DFT results

compound, symmetry, system, method, calculated electronic band gap [eV], experiment
cubic O3SrTi, No. 221, -, PBE, 1.8, band gap 3.2 eV (bulk)
Al2Co4NbTi, No. 25, +2% [001] uniaxial strain, r2SCAN, 0.0, -
ordered CdSe0.25Te0.75, No. 115, -, PBEsol, 0.5, -
ordered In0.25Ga0.25Al0.5N, No. 8, +1% (001) biaxial strain, r2SCAN, 2.2, -
anatase-type O2Zr, No. 141, -, HSE06, 5.6, O2Zr (phase not stated): band gap 5.8 eV (indirect)
carobbiite (FK), -, at p = 10 GPa, HSE06@PBE, 9.4, "FK (rocksalt, Fm-3m) at ambient pressure: band gap 10.7 eV"
CdO4Sn3, No. 8, -, PBE0@PBE, 2.2, -
SnGe2N4, Imma, +1% biaxial strain in the (001) plane, PBEsol, 0.6, -
orthorhombic BaBr2, No. 62, at p = 8 GPa, LDA, 3.7, -
AgAuCl6Re, No. 146, -, PW91, 0.4, -
cubic FeO3Sr, -, -, MS2, 0.0, "FeO3Sr (Pm-3m): band gap 0.0 eV (film, ellipsometry)"
B3 AgBr, -, -, revPBE, 1.3, "AgBr (Fm-3m): band gap 2.5 eV (powder, UV-vis diffuse reflectance)"